{"formula": "InTi2N MAX phase", "case": "uniaxially strained by -2.25% along [11-20]", "xc": "r²SCAN", "mean atomic volume [A^3/atom]": 14.2}
{"formula": "ordered In0.6Ga0.4N", "sg": "Cm", "case": "uniaxially strained by +0.75% along [010]", "xc": "GGA-PBEsol", "mean atomic volume [A^3/atom]": 13.8}
{"formula": "tantalum titanium selenide TaTi3Se8", "sg": "P-3m1", "case": "under biaxial strain of +3.6% in the (0001) plane", "xc": "GFN1-xTB (tight binding)", "remark": "doubtful: it relaxed to a cell whose proportions differ from the given one's by over 8%", "mean atomic volume [A^3/atom]": 20.0}
{"formula": "manganese oxide MnO2", "sg": "Pnnm", "xc": "rev-vdW-DF2", "mean atomic volume [A^3/atom]": 9.2, "measured": "MnO2 (P42/mnm): volume = 9.25 Å³/atom (diffraction)"}